zinc-blende GaP was studied in PET-OMat-S (machine-learned potential), where its mean atomic volume equals 20.9 A^3/atom. Measurements on it find a volume of 20.24 Å³/atom (diffraction). Within PW91, B1 ZrN is found to have a mean atomic volume of 12.2 A^3/atom. Experimentally, ZrN (Fm-3m) has a volume of 11.99 Å³/atom (diffraction). Within MACE-MPA-0 (machine-learned potential), Ti2BiKO6 in P4/mmm is found to have a mean atomic volume of 12.1 A^3/atom. Within DFT-LDA, Ta2O5 in C2/m (-1% biaxial strain in the (001) plane) is found to have a mean atomic volume of 13.0 A^3/atom. Experimentally, unstrained Ta2O5 (Pmmm) has a volume of 12.73 Å³/atom (diffraction). Ga5In2N7 in I-4m2 was studied in DFT (PBEsol), where its mean atomic volume equals 12.4 A^3/atom. Within DFT (PBEsol), L12 Zn3Ti in Pm-3m is found to have a mean atomic volume of 14.4 A^3/atom. When Zn3Ti (Pm-3m) is measured, the volume is 15.20 Å³/atom (diffraction). fcc In was studied in r2SCAN meta-GGA, where its mean atomic volume equals 26.3 A^3/atom. In experiments on In (I4/mmm), the volume is 26.02 Å³/atom (diffraction). Zn2MgSeTe2 in Imm2 was studied in DFT (PBEsol), where its mean atomic volume equals 27.5 A^3/atom. Within DFT (PBEsol), Co6LuGe6 in P6/mmm is found to have a mean atomic volume of 13.1 A^3/atom. Sc2Sb2SeSTe4 in Imm2 was studied in DFT (PBEsol), where its mean atomic volume equals 26.9 A^3/atom. Cd2SeTe in R3m was studied in PET-OMat-S (machine-learned potential), where its mean atomic volume equals 33.1 A^3/atom. AlGaP2 in Cm was studied in GFN1-xTB (tight binding), where its mean atomic volume equals 21.9 A^3/atom. Within DFT-LDA, N2PCl in P3m1 is found to have a mean atomic volume of 10.8 A^3/atom. Within GFN1-xTB (tight binding), GaInN2 in P-4m2 (+3% uniaxial strain along [001]) is found to have a mean atomic volume of 15.0 A^3/atom. ScSe in P63mc was studied in PBE+D3(BJ), where its mean atomic volume equals 26.0 A^3/atom. When ScSe (Fm-3m) is measured, the volume is 20.09 Å³/atom (diffraction). SnHfSr2O6 in P4/mcc was studied in r2SCAN meta-GGA, where its mean atomic volume equals 13.5 A^3/atom. TiZr3O8 in Amm2 was studied in SevenNet-l3i5 (machine-learned potential), where its mean atomic volume equals 11.4 A^3/atom. Se in C2/m (at 4.5 GPa) was studied in DFT-LDA, where its mean atomic volume equals 21.3 A^3/atom. As measured, Se (P21/c) at ambient pressure has a volume of 30.13 Å³/atom (diffraction). Within optB88-vdW, HfO2 in Pbcn is found to have a mean atomic volume of 12.1 A^3/atom. Experiment gives HfO2 (P21/c) a volume of 11.53 Å³/atom (diffraction). Within DFT-LDA, AgAsBr4 in P2/m (at 1 GPa) is found to have a mean atomic volume of 25.5 A^3/atom. Within rVV10, GaAlPSb in P3m1 is found to have a mean atomic volume of 25.8 A^3/atom. Within r2SCAN meta-GGA, HfCr2 in P63/mmc is found to have a mean atomic volume of 14.6 A^3/atom. MnPtFe2 in I4/mmm was studied in DFT (PBEsol) (remark: not the ground state), where its mean atomic volume equals 12.8 A^3/atom. Be in P63/mmc (at 4 GPa) was studied in DFT (PBEsol), where its mean atomic volume equals 7.6 A^3/atom. Experimentally, Be (P63/mmc) at ambient pressure has a volume of 8.11 Å³/atom (diffraction).